Calculated properties

Formula & Space group & System & Functional & Mean atomic volume [Å^3/atom] & lab value \\
\hline
FePt4Zn & P4/mmm & - & SCAN+rVV10 & 13.9 & - \\
CuCr4AlSe8 & F-43m & +1% uniaxial strain along [110] & PET-OMat-S (machine-learned potential) & 20.9 & - \\
Mg$_{2}$PN$_{3}$ & Cmce & - & DFT-r2SCAN & 10.1 & Mg2PN3 (Cmc21): volume 10.87 Å³/atom (diffraction) \\
Co$_{2}$NiGe$_{2}$ & P4/mbm & at a pressure of 10 GPa & DFT-r2SCAN & 11.4 & - \\
PbMn$_2$N$_3$ & No. 63 & - & PET-OMat-S (machine-learned potential) & 14.2 & - \\
Cr$_{2}$CuS$_{4}$ & I4$_{1}$/amd & - & SevenNet-0 (machine-learned potential) & 17.1 & Cr2CuS4 (Fd-3m): volume 16.91 Å³/atom (diffraction) \\
C14 Cr$_{2}$Ti & - & at a pressure of 9 GPa & DFT-PBEsol & 12.5 & Cr2Ti (P63/mmc) at ambient pressure: volume 14.05 Å³/atom (diffraction) \\
FeKO$_{6}$I & P312 & at a pressure of 5 GPa & DFT-r2SCAN & 13.3 & - \\
CoPbC$_{2}$O$_{6}$ & R-3m & - & SevenNet-l3i5 (machine-learned potential) & 12.1 & - \\
HgMgSi$_{2}$As$_{4}$ & Ama2 & - & PET-OMAD-S (machine-learned potential) & 23.9 & - \\
Ga$_{5}$CoFe$_{4}$ & P4/mmm & - & DFT-PBEsol & 11.6 & - \\
Bi$_{2}$Te$_{3}$ & P-3m1 & +1% biaxial strain parallel to (0001) & r2SCAN+D3(BJ) & 36.1 & unstrained Bi2Te3 (R-3m): volume 33.95 Å³/atom (diffraction) \\
TaMo$_{4}$N$_{4}$ & I4/m & - & SOGGA11 & 10.7 & - \\
InAl$_{3}$Zn$_{4}$La$_{4}$ & Pm & - & DFT-HSE06 & 24.0 & - \\
B$_{3}$P$_{2}$As & Pmm2 & at a pressure of 16 GPa & PET-OMat-S (machine-learned potential) & 11.3 & - \\
CdUO$_{4}$ & Cmmm & - & DFT-PBEsol & 14.1 & volume 14.09 Å³/atom (diffraction) \\
Mo$_{2}$TaSe$_{6}$ & Cm & -2.4% biaxial strain parallel to (001) & rev-vdW-DF2 & 20.1 & - \\
C$_{2}$H$_{7}$N$_{3}$O$_{2}$ & P-1 & at a pressure of 2 GPa & HSE06+D3(BJ) & 7.2 & C2H7N3O2 (P-1) at ambient pressure: volume 7.98 Å³/atom (293 K, diffraction) \\
BiLaKCsTe$_{4}$ & P2/m & - & DFT-r2SCAN & 41.2 & - \\
In$_{4}$SiS$_{3}$ & Cmmm & - & DFT-PBEsol & 21.4 & - \\
orthorhombic FeS$_{2}$ & - & - & DFT-PBEsol & 13.1 & volume 13.61 Å³/atom (diffraction) \\
FePt4PdSb & P4/mmm & - & DFT-PBEsol & 16.3 & - \\
Mg3Pd4Hg2 & P-3m1 & - & DFT-HSE06 & 17.0 & - \\
CrTa$_{2}$ & I4/mmm & -0.5% [110] uniaxial strain & DFT-r2SCAN & 15.8 & - \\
Zr$_{5}$Se$_{4}$ & I4/m & +2% [110] uniaxial strain & DFT-r2SCAN & 22.4 & - \\
TbNaCs$_{2}$Cl$_{6}$ & Fm-3m & - & PET-OMat-S (machine-learned potential) & 32.6 & - \\
In$_{3}$Sc$_{5}$ & C2/m & - & DFT-PBEsol & 23.0 & - \\
Zr$_{3}$TiS$_{4}$Se$_{4}$ & P3m1 & at a pressure of 1 GPa & BEEF-vdW & 23.8 & - \\
Ge$_{5}$SnS$_{5}$Se & P3m1 & at a pressure of 6 GPa & MS-B86bl & 19.3 & - \\
AgCa$_{2}$LiCl$_{6}$ & R3 & at a pressure of 0.5 GPa & PET-OMat-S (machine-learned potential) & 24.8 & - \\
SnNiCa & P4/nmm & +2% [001] uniaxial strain & DFT-r2SCAN & 22.7 & - \\
LiAsO$_{2}$ & P4/nmm & - & DFT (LDA) & 10.7 & - \\